Simulation summary

GAM gives Zr8LiPdAg2 in I4/mmm a formation energy per atom of -0.06 eV/atom.

DFT-LDA gives TiW2Ta in C2/m (remark: doubtful: it includes the strain energy of another functional's geometry) a formation energy per atom of -0.03 eV/atom.

r2SCAN+D3(BJ) gives Sb2SSeTe in P21/m a formation energy per atom of -0.23 eV/atom.

MACE-MPA-0 (machine-learned potential) predicts that GaPtPdTi in F-43m has a formation energy per atom of -0.74 eV/atom.

GGA-PBEsol gives Zr3Ge3N8 in R-3m a formation energy per atom of -0.67 eV/atom.

r²SCAN predicts that ordered YTe0.5S0.5 in R3m has a formation energy per atom of -1.96 eV/atom.

rVV10 gives Li2ThBr6 in P-31m a formation energy per atom of -1.94 eV/atom.

r²SCAN predicts that Hf2Rh in I4/mcm has a formation energy per atom of -0.59 eV/atom. As measured, Hf2Rh (Fd-3m) has a formation enthalpy of -201 kJ/mol (give or take 0.016).

GGA-PBEsol predicts that CuTi3 in Immm has a formation energy per atom of 0.00 eV/atom.

optB88-vdW gives ordered Cd0.5Hg0.25Zn0.25S in Pmm2 (remark: doubtful: it includes the strain energy of another functional's geometry) a formation energy per atom of -0.64 eV/atom.

rev-vdW-DF2 gives ordered AlI0.5Cl0.5Br2 in P1 a formation energy per atom of -1.39 eV/atom.

GAM gives LiClF2 in P63/mmc a formation energy per atom of -1.60 eV/atom.

GGA-PBEsol predicts that CaMgAg in I4mm has a formation energy per atom of -0.20 eV/atom.

r²SCAN gives MgSiPSb in Cc a formation energy per atom of -0.29 eV/atom.

r²SCAN predicts that Al4SeS3H4 in P1 (remark: doubtful: it includes the strain energy of another functional's geometry) has a formation energy per atom of -0.65 eV/atom.

r²SCAN predicts that NbCaNO2 in P4mm has a formation energy per atom of -2.54 eV/atom.

DFT-LDA predicts that AlPd2Hf in P4/mmm (remark: doubtful: it includes the strain energy of another functional's geometry) has a formation energy per atom of -0.82 eV/atom.

GGA-PBEsol predicts that NiPtRu2 in Cmmm has a formation energy per atom of 0.15 eV/atom.

HSE predicts that Ru9MoNb2 in P-3m1 has a formation energy per atom of -0.13 eV/atom.

LDA+SOC predicts that PdLa2Ge in Amm2 (remark: doubtful: it includes the strain energy of another functional's geometry) has a formation energy per atom of -0.77 eV/atom.

r²SCAN predicts that GaCdLiTe3 in Cm has a formation energy per atom of -0.67 eV/atom.

r²SCAN predicts that CoIrV6 in Pm-3 has a formation energy per atom of -0.35 eV/atom.

PET-OMat-S (machine-learned potential) gives GaAuLaMg in F-43m a formation energy per atom of -0.61 eV/atom.

PET-OMAD-S (machine-learned potential) gives Ga5AsSb4 in I-4m2 a formation energy per atom of -0.15 eV/atom.